DFT results

Within RPBE, alpha-NiS is found to have a V/N of 14.0 Å3/atom. In experiments on it, the volume is 13.71 Å³/atom (300 K, diffraction).
Within r2SCAN+rVV10, Bi2Hg3S2Cl8 (C2/m) is found to have a lattice parameter along the a axis of 13.009 Å, a length of lattice vector b of 7.415 Å, a unit-cell edge length c of 9.272 Å and a β of 117.28 deg. In the lab, it shows a = 12.938, b = 7.383, c = 9.261 Å (on the paper's own axes).
Within B3LYP, Lu5In3 (P63/mcm) is found to have a formation energy of -0.42 eV per atom.
Within LAK, LiCrGe2O6 pyroxene is found to have a V/N of 11.2 Å3/atom. As measured, it has a volume of 10.79 Å³/atom (295 K, diffraction).
Within r2SCANh, Cs2AgVS4 (Fddd) is found to have a formation energy of -1.19 eV per atom.
CuN3 (I41/a) (on the r2SCAN structure) was studied in B3LYP, where its calculated bandgap energy equals 2.73 eV. Experiment gives it a band gap of 4.17 eV.
γ-CuI (F-43m) was studied in SCAN, where its isotropic shear modulus equals 16.6 GPa, its E (polycrystalline average) equals 44.2 GPa, its isotropic Poisson's ratio equals 0.330, its C11 equals 56.1 GPa, its C12 equals 36.9 GPa and its C13 equals 36.9 GPa. Experiment gives it a C11 of 45.1 GPa (sphalerite) and a C12 of 30.7 GPa (sphalerite).
Within DFT (PBE), celestine (SrSO4) (Pnma) is found to have a lattice parameter along the a axis of 8.458 Å, a length of lattice vector b of 5.463 Å and a unit-cell edge length c of 6.973 Å. Experimentally, it has a = 8.354, b = 5.346, c = 6.867 Å (diffraction, on the paper's own axes).